DFT results

Crystal & Space group & Theory & Result & observed \\
\hline
Y$_{3}$Al$_{5}$O$_{12}$ garnet & - & DFT-r2SCAN & average volume per atom 10.8 Å³/atom & volume 10.83 Å³/atom (diffraction) \\
BiMgO3 & R3 & DFT-r2SCAN & modulus of rigidity (G) 59 GPa; elastic modulus 152 GPa & - \\